Computed values

[GGA-PBEsol] theta-aluminum(III) oxide: volume = 9.5 A^3/atom; vs measured: volume 9.37 Å³/atom (diffraction)
[rVV10] FeSbO₄ (ferric antimonate) (space group Cmmm), neutral V_Sb, 24-atom cell, from the pure elements (remark: doubtful: it includes the strain energy of another functional's geometry): E_form = 5.57 eV
[HSE] alpha-quartz germanium(IV) oxide (0001) surface (space group P3₁21), 5.8 Å film: calculated VBM–CBM gap = 3.48 eV; vs measured: bulk GeO2 (hexagonal, quartz type, P3121): band gap 6.6 eV
[PET-OMAD-S (machine-learned potential)] MoW₇ (space group P-4m2): volume = 15.9 A^3/atom
[WC] SnIn (space group P4/mmm): calculated VBM–CBM gap = 0.00 eV; vs measured: SnIn (phase not stated): band gap 0 eV (a metal, no gap)
[GGA-PBE] Mg3Cd2O5 (space group R-3m): unit-cell parameter a = 3.140 Å, unit cell dimension c = 39.24 Å, calculated density = 5.617 g/cm^3, average nearest-neighbor distance ⟨dNN⟩ = 2.195 Å, mean nearest-neighbour (NN) distance of cadmium for a coordination number of 6 = 2.357 Å
[rSCAN] rock-salt silver monochloride (001) surface (space group Fm-3m), 10.9 Å film: valence band maximum below the vacuum level = 5.69 eV; vs measured: AgCl (Fm-3m): ionisation energy 6 eV (photoemission threshold)
[PW91] WGeSi (space group Cmcm), (001) surface, 4.6 Å film: workfunction = 4.82 eV
[r²SCAN] GeSiO4 (space group Pc), neutral Ge-on-Si antisite, 24-atom cell, from the pure elements (remark: doubtful: it includes the strain energy of another functional's geometry): E_form = 3.60 eV
[GGA-PBEsol] CoNiSi4 (space group R-3m), (11-20) surface, 3.8 Å film: workfunction = 4.73 eV
[GGA-PBEsol] SnCa (space group Cmcm): unit-cell parameter a = 4.739 Å, cell length b = 11.45 Å, unit cell dimension c = 4.330 Å, calculated density = 4.488 g/cm^3, average nearest-neighbor distance ⟨dNN⟩ = 3.063 Å, closest atom–atom distance = 2.912 Å; vs measured: a = 4.81, b = 11.54, c = 4.35 Å (base-centered orthorhombic Cmcm, single crystal, single-crystal X-ray diffraction, on the paper's own axes)
[r2SCAN+rVV10] InPd₂La (space group P6₃/mmc), Sn_In, 1 in 8: mean density of states in a window of roughly ±0.4 eV centred on EF = 0.502 states/eV per atom
[LDA] Al₄Ba (space group I4/mmm): mean density of states in a window of roughly ±0.4 eV centred on EF = 0.288 states/eV per atom
[GGA-PBEsol] RuO₂ (ruthenia) (space group I4₁/amd), (110)-oriented surface, 5.4 Å film: surface energy = 1.65 J m-2
[HSE] AlBN₂ (space group Pmc2₁): calculated minimum direct band gap = 6.079 eV
[GGA-PBEsol] zinc-blende aluminium antimonide (110) surface, 8.8 Å film: valence band maximum below the vacuum level = 4.92 eV; vs measured: ionisation energy 5.22 eV (single crystal, (110) face, 2e+17 carriers per cm³, 300 K, p-type, photoemission threshold)
[PBE+D3(BJ)] 2H-MoS2 (space group P63/mmc), neutral Mo vacancy, under +2% of biaxial strain in the (0001) plane, 24-atom cell: mean outward relaxation of the nearest neighbours around the defect = 0.014 Å, largest displacement of a host atom = 0.045 Å
[GGA-PBE] hexagonal lithium iodide, neutral Liᵢ, under -1.2% of biaxial strain in the (0001) plane, 36-atom cell: net μ_spin per cell = 1 Bohr magnetons, maximum local spin moment = 0.066 Bohr magnetons
[PET-OMat-S+D3(BJ) (machine-learned potential)] Al₈As₇Bi (space group Pmm2), Ga_Al (site 4 of 6), 1 in 16: substitution energy = 0.24 eV
[GGA-PBE] ReTe₂ (rhenium ditelluride) (space group Pa-3), (001)-oriented surface, 9.8 Å film: workfunction = 4.56 eV
[HSE06@PBE] HfSiO₄ (hafnium(IV) silicate) (space group I4₁/amd), (110)-oriented surface, 4.7 Å film: CBM depth below vacuum = 3.42 eV
[HSE] Ba₂AlTaO₆ (barium aluminum tantalate) (space group P4/mmm), neutral V_O (next to 1 Al and 1 Ta), 40-atom cell (remark: doubtful: the moment doesn't fit the electron count, so bands are partly filled on this k-mesh): calculated widest band gap in the vicinity of the Fermi level = 2.022 eV, calculated occupied-unoccupied gap = 0.000 eV, net μ_spin per cell = 1.5 Bohr magnetons, maximum local spin moment = 0.103 Bohr magnetons
[EAM (force field)] CuTa (space group R-3m): volume = 14.3 A^3/atom
[GGA-PBEsol] BaCaTiNbO6 (space group Pmmm): calculated density = 5.477 g/cm^3, average nearest-neighbor distance ⟨dNN⟩ = 2.144 Å, unit-cell parameter a = 3.978 Å, cell length b = 5.608 Å, unit cell dimension c = 5.629 Å, mean nearest-neighbour (NN) distance of barium for a coordination number of 12 = 2.833 Å
[HSE06@PBE] matlockite-type barium hydride chloride (100) surface, 4.3 Å film: calculated minimum direct band gap = 5.105 eV
[GGA-PBEsol] CaF2-type cobalt disilicide (111) surface, 9.3 Å film: mean density of states in a window of roughly ±0.2 eV centred on EF = 0.687 states/eV per atom
[GGA-PBE] Al₈CuRhPtCo (space group Cmmm): heat of formation = -0.44 eV atom⁻¹
[GGA-PBE] hexagonal SnTi₃ (0001) surface, 7.0 Å film (remark: doubtful: it includes the strain energy of another functional's geometry): surface energy = 1.60 J m-2
[MACE-MPA-0 (machine-learned potential)] Sc₂CdSe₄ (space group P-42m): heat of formation = -1.20 eV atom⁻¹
[r2SCAN+D3(BJ)] MgSc2GeO6 (space group P21/c), F substituting for O (site 1 of 3), 1 in 24: net μ_spin per cell = 1 Bohr magnetons, maximum local spin moment = 0.125 Bohr magnetons
[GGA-PBE] Hg₂ZnS₂Se (11-20) surface (space group P3m1), 6.2 Å film: valence band maximum below the vacuum level = 5.73 eV
[GGA-PBE] Ge2NCl (space group Pmn21), sheet, 2 layers: calculated minimum direct band gap = 1.081 eV